{"compound": "BeOsGe", "space_group": "I4mm", "method": "DFT-PBEsol", "atomic volume [Å^3/atom]": 12.0}
{"compound": "TiCoAl2", "space_group": "P4/mmm", "method": "DFT-PBEsol", "magnetic moment [Bohr magnetons per atom]": 0.08}
{"compound": "AlBNP", "space_group": "Pmm2", "method": "DFT-r2SCAN", "calculated band gap [eV]": 0.00}
{"compound": "CaZnGe", "space_group": "P4/nmm", "method": "DFT-HSE06", "density of electronic states g(E) within roughly 0.2 eV on either side of the Fermi level [states/eV per atom]": 0.146, "G_Hill [GPa]": 38.15, "polycrystalline Young's modulus (Hill) [GPa]": 93.07, "elastic stiffness constant C11 [GPa]": 113.3, "elastic stiffness constant C12 [GPa]": 22.20, "elastic stiffness constant C13 [GPa]": 33.02}
{"compound": "NaIn₃P₂Te₂", "space_group": "P4̄m2", "system": "on the lattice of NaIn3P2Se2", "method": "DFT-r2SCAN", "frequency of the lowest Γ-point optical mode (negative values denote imaginary frequencies) [cm-1]": -26.73}
{"compound": "BaB₂PbO₆", "space_group": "R3̄", "system": "+1% biaxial strain in the (10-10) plane", "method": "DFT-r2SCAN", "frequency of the lowest Γ-point optical mode (negative values denote imaginary frequencies) [cm-1]": 76.58, "mean clamped-ion dielectric constant": 3.559, "long-wavelength index of refraction (isotropic average)": 1.887}
{"compound": "HfPt2Se6", "space_group": "R-3", "method": "HSE06+D3(BJ)", "atomic volume [Å^3/atom]": 21.5}
{"compound": "Cs4KNaAt6", "space_group": "C2/m", "method": "PET-MAD-S 1.6 (machine-learned potential)", "remark": "doubtful: it relaxed to a cell whose proportions differ from the given one's by over 8%", "atomic volume [Å^3/atom]": 56.0}
{"compound": "Nb₆TaZn", "space_group": "I4/mmm", "method": "DFT-r2SCAN", "calculated band gap [eV]": 0.00}
{"compound": "Ca2Al2Se5", "space_group": "P-3m1", "system": "+1.5% biaxial strain in the (0001) plane, other dimensions held", "method": "MACE-MPA-0+D3(BJ) (machine-learned potential)", "remark": "without LO-TO splitting", "highest-frequency Γ mode without LO–TO splitting [cm-1]": 437}
{"compound": "LaIrGa₅", "space_group": "P4/mmm", "system": "on the lattice of LaCoGa5", "method": "DFT (LDA)", "calculated band gap [eV]": 0.00}
{"compound": "TiPtHg", "space_group": "P4/nmm", "system": "+3.6% shear strain between [100] and [001]", "method": "DFT-r2SCAN", "remark": "without LO-TO splitting", "highest-frequency Γ mode without LO–TO splitting [cm-1]": 259}
{"compound": "MnAg₃S₄", "space_group": "I4̄2m", "method": "MACE-MPA-0 (machine-learned potential)", "G_Hill [GPa]": 10.88, "polycrystalline Young's modulus (Hill) [GPa]": 30.62, "elastic stiffness constant C11 [GPa]": 65.79, "elastic stiffness constant C12 [GPa]": 52.39, "elastic stiffness constant C13 [GPa]": 50.31, "elastic stiffness constant C33 [GPa]": 61.40}
{"compound": "Cs₂Na₃AgF₆", "space_group": "C2", "method": "DD-r2SCANH", "calculated band gap [eV]": 7.84}
{"compound": "Na₂BaP₂", "space_group": "I4/mmm", "method": "WC", "E_f [eV atom⁻¹]": -0.63}
{"compound": "Co₄NiPd₃Si₄", "space_group": "I4̄2m", "method": "DFT-PBEsol", "density [g/cm^3]": 7.987, "mean nearest-neighbor separation [Å]": 2.254, "a-axis length [Å]": 5.041, "c-axis lattice parameter [Å]": 11.88, "mean distance between the Co site and its first-shell neighbors [Å]": 2.171}
{"compound": "Cu₃In₄", "space_group": "Cmmm", "method": "PET-OMAD-S (machine-learned potential)", "G_Hill [GPa]": 6.98, "polycrystalline Young's modulus (Hill) [GPa]": 20.29, "Poisson's ratio (Voigt–Reuss–Hill average)": 0.453, "speed of sound (longitudinal, polycrystalline) [km/s]": 3.109, "vt (polycrystal) [km/s]": 0.910, "θD from elastic constants [K]": 117.2}
{"compound": "CdGa₂O₄ (cadmium gallate)", "space_group": "P4̄2m", "method": "SevenNet-l3i5 (machine-learned potential)", "atomic volume [Å^3/atom]": 14.7}
{"compound": "Ba₂Tl₂O₅", "space_group": "Ima2", "method": "DFT-PBEsol", "atomic volume [Å^3/atom]": 18.0, "measured": "Ba2Tl2O5 (Pnma): volume = 18.17 Å³/atom (diffraction)"}
{"compound": "Al₂Te₂BrI", "space_group": "P1", "method": "vdW-DF3-opt1", "atomic volume [Å^3/atom]": 34.7}
{"compound": "Na₂PdH₆", "space_group": "Fm3̄m", "method": "DD-r2SCANH", "calculated band gap [eV]": 5.11}
{"compound": "Zr3In", "space_group": "Pmmm", "method": "HISS", "remark": "doubtful", "⟨vF⟩ [10⁵ m/s]": 3.194}
{"compound": "C₃BrN", "space_group": "P2₁/m", "system": "at 1 GPa", "method": "r2SCAN+D3(BJ)", "atomic volume [Å^3/atom]": 17.1}
{"compound": "YPtP", "space_group": "P6̄m2", "method": "DFT-HSE06", "calculated band gap [eV]": 0.00}
{"compound": "SnGe₄C", "space_group": "P3m1", "method": "GAM", "E_f [eV atom⁻¹]": 0.60}
{"compound": "Ca2ZnO3", "space_group": "Cmc21", "method": "TASK", "CBM effective mass [m_e]": 0.49}
{"compound": "Hg₄BiSb₇", "space_group": "P3m1", "method": "DFT-r2SCAN", "density of electronic states g(E) within roughly 0.4 eV on either side of the Fermi level [states/eV per atom]": 0.298, "maximum zone-centre phonon frequency ω_max of the modelled cell [cm-1]": 150.3, "ΔE_mix vs. P3̄m1 HgSb₂ and P3̄m1 HgBi₂ [meV per atom]": 0.373}
{"compound": "V₃P", "space_group": "Pm3̄n", "method": "DFT-PBEsol", "calculated band gap [eV]": 0.00}
{"compound": "NaCuSe", "space_group": "Cmcm", "system": "at 6 GPa", "method": "r2SCAN+D3(BJ)-ATM", "remark": "without LO-TO splitting", "highest-frequency Γ mode without LO–TO splitting [cm-1]": 329}
{"compound": "Zn₂SnTe₂Se₂", "space_group": "P2", "system": "at 2 GPa", "method": "DFT-r2SCAN", "atomic volume [Å^3/atom]": 27.6}
{"compound": "SrRuTeO6", "space_group": "P312", "system": "-0.8% uniaxial strain along [0001]", "method": "mBJ", "magnetic moment [Bohr magnetons per atom]": 0.22}
{"compound": "Pb₄S₂SeTe", "space_group": "P4mm", "system": "+4.5% uniaxial strain along [100], other dimensions held", "method": "DFT-HSE06", "calculated band gap [eV]": 0.53}